Q: What does r²SCAN give for a Br interstitial defect in Nb5Si3 [No. 193]?
A: The binding energy E_b of one inserted Br atom is -1.20 eV, the V(host + one Br atom) − V(host) is 15.8 Å³ and the Δμ_tot of the cell upon incorporation of a single Br atom is 0.00 μB.

Task: estimate the HSE result for Y3BiCu4W8O32 [No. 5].
Answer: calculated band gap 2.43 eV

Q: What does HSE give for ilmenite ZnSnO3?
A: The calculated band gap is 3.40 eV.
Experiment gives it a band gap of 3.7 eV (powder, optical absorption).

Q: What does HSE give for InO(OH) [No. 31]?
A: The magnetization M is 0.00 μ_B/atom.

Q: What does r²SCAN give for CaHf15O31 [No. 1]?
A: The E_f is -3.74 eV/atom.

Task: estimate the r²SCAN result for CuPdSe2 [No. 53].
Answer: average volume per atom 21.4 Å^3/atom

Q: What does r²SCAN give for a (110)-oriented Cu2Mo3Se4 surface [No. 2]?
A: The surface energy per unit area is 0.33 J/m^2.

Q: What does r²SCAN give for MnFe8 [No. 69]?
A: The G is 53 GPa and the elastic modulus is 140 GPa.

Q: What does r²SCAN+rVV10 give for InSbTe2 [No. 160]?
A: The crystal elongation from the Wulff construction is 1, the Wulff shape flatness is 1.249, the largest {hkl} Wulff area fraction is 30 %, the area-averaged γ of the equilibrium crystal shape (ECS) is 0.33 J/m^2, the formation energy at a particle size of 5 nm is -0.070 eV/atom and the sphericity of the Wulff shape is 0.95.

Q: What does r²SCAN give for a (221)-oriented MgTiPt2 surface [No. 225]?
A: The WF is 4.17 eV.

Q: What does r²SCAN give for a H interstitial defect in ThCoSn [No. 189]?
A: The binding energy E_b of one inserted H atom is 0.49 eV, the V(host + one H atom) − V(host) is 7.3 Å³ and the Δμ_tot of the cell upon incorporation of a single H atom is 0.00 μB.

Task: estimate the HSE result for Cd2GeAs4 [No. 62].
Answer: calculated band gap 0.67 eV